compound, space group, system, measured, method, remark, result
orthorhombic Ga3SiCN3, Pmn21, -, -, DFT-r2SCAN, -, optical permittivity ε_opt 5.64; wavenumber of the lowest optical phonon at the Γ point 113 cm-1; highest Γ-point phonon frequency including LO–TO splitting 880 cm-1; average frequency ω_avg of the polar lattice vibrations 571 cm-1
orthorhombic Sr2Pd3Bi5(041) surface, Cmc21, -, -, r²SCAN+rVV10, -, surface formation energy 0.70 J m-2
tetragonal MnCoAl5, P4/mmm, -, -, DFT-r2SCAN, the magnetic order is undecided, net magnetization 0.50 μB/atom
cubic BaSmAl4, F-43m, -, -, isotropic Eliashberg theory in PBEsol, -, superconducting T_c within the isotropic approximation to Eliashberg theory 1.0 K
MgCN2, R-3m, "temperature: 900, bands: hse06, carriers: holes, doping: 19", -, strained cells' stresses (r²SCAN), -, longitudinal elastic constant c_l (input to AMSET) 147 GPa
monoclinic Sc3C, C2/m, -, -, DFT-r2SCAN, -, crystallographic density D_x 3.11 g cm⁻³; energy above the lowest-energy combination of other phases 36 meV per atom; E_coh per atom 5.32 eV/atom; total DOS at the Fermi energy 0.84 per eV per atom
monoclinic BaS2, C2/c, -, "BaS2 (C2/c): band gap = 2.72 eV (nanostructure, diffuse reflectance)", rev-vdW-DF2, -, computed bandgap 1.53 eV
chalcopyrite MgSiAs2, I-42d, -, -, r²SCAN+rVV10, -, r2SCAN Boltzmann-transport lattice thermal conductivity κ_l along the best-conducting direction at 300 K 19.88 W/(m K); increase in lattice thermal conductivity on isotopic purification at 300 K (dispersion-corrected r2SCAN) 1.1 %
kyawthuite (BiSbO4), C2/c, -, -, HSE06+D3, -, formation enthalpy -1.43 eV/atom
AgGaTe2, I-42d, -, -, "HSE06 with spin-orbit coupling where it matters, over all directions", -, electron effective mass m* 0.10 m0
monoclinic Cs2ReF7, C2/c, -, -, DFT-r2SCAN, -, computed bandgap 2.22 eV
Ba3Sc2WO9, P-3m1, -, -, r²SCANh, -, net magnetization 0.00 μB/atom
hexagonal Ta5N6(11-22) surface, P63/mcm, -, -, DFT-PBEsol, -, E_vac − E_F 4.21 eV
orthorhombic BaNb2O6, C2221, -, -, r²SCANh, -, formation enthalpy -3.13 eV/atom
orthorhombic TaRu2(001) surface, Pnma, -, -, DFT-r2SCAN, -, E_vac − E_F 4.43 eV
monoclinic La2Pd2Al, C2/c, -, -, "r²SCAN, with independent particles", -, extinction coefficient κ of the film at a wavelength of 193 nm 1.85; film RI at 193 nm 1.08; film thickness required to reach an optical density of 3 at 193 nm 61 nm
tetragonal CdZn4Se5, I-4, -, "Cd0.2Zn0.8Se (alloy, zincblende, F-43m): band gap = 2.37 eV (film, 300 K, spectroscopic ellipsometry)", HSEsol, -, computed bandgap 2.12 eV
defect chalcopyrite CdAl2Te4(102) surface, -, -, -, DFT-r2SCAN, -, surface formation energy 0.43 J m-2
rhombohedral PrAgAl2, R-3m, -, -, r²SCAN with the coupling to phonons, -, Sommerfeld constant from r2SCAN with any spin-orbit coupling correction included 8.61 mJ/(mol K²)
ε-Ag3Sn(010) surface, Pmmn, -, -, DFT-r2SCAN, -, surface formation energy 0.80 J m-2
Bi4Se2S, R-3m, -, -, vdW-DF3-opt2, -, volume 29.7 Å^3/atom
tetragonal Zn3BeTe4, I-42m, -, -, G0W0@r²SCAN (with r²SCAN's spin-orbit coupling added), -, "computed lowest direct G₀W₀ quasiparticle gap including SOC 2.82 eV; computed E_g,dir − E_g (G0W0+SOC) 0.00 eV"
CdGe2O5, P-1, -, -, "strained cells' levels (r²SCAN, without spin-orbit coupling)", -, DP constant for holes 1.1 eV
tetragonal NaZn2GaTe4, I-42m, -, -, DFT-r2SCAN, -, crystallographic density D_x 4.88 g cm⁻³; energy above the lowest-energy combination of other phases 49 meV per atom; E_coh per atom 2.59 eV/atom
cubic AgTe3, Im-3m, -, AgTe3 (R3m): volume = 28.44 Å³/atom (diffraction), DFT-r2SCAN, -, volume 28.6 Å^3/atom
Hg3BeTe4, P-43m, (310) surface, -, r²SCAN+rVV10, perhaps lowered by a distortion, surface formation energy 0.33 J m-2
rhombohedral K2TiSi3O9, R3, -, volume = 14.32 Å³/atom (diffraction), r²SCAN+rVV10, -, volume 14.1 Å^3/atom
cubic MgHf3N4, Pm-3m, -, -, DFT-r2SCAN, -, crystallographic density D_x 11.33 g cm⁻³; energy above the lowest-energy combination of other phases -18 meV per atom; E_coh per atom 6.82 eV/atom; total DOS at the Fermi energy 0.14 per eV per atom
RhSi, Pnma, -, -, DFT-r2SCAN, -, "root mean square Fermi velocity 3.53 10⁵ m/s; ω_p,a 1.23 eV; ω_p,b 3.46 eV; plasma frequency along the c axis 2.34 eV"
hexagonal Ti10Sn3Sb3(10-10) surface, P-62m, -, -, DFT-PBEsol, -, E_vac − E_F 4.40 eV
cubic MgFe2, Fd-3m, -, -, DFT-r2SCAN, -, volume 14.5 Å^3/atom
monoclinic BaGdCl5(111) surface, C2/c, -, -, DFT-r2SCAN, perhaps lowered by a distortion, surface formation energy 0.29 J m-2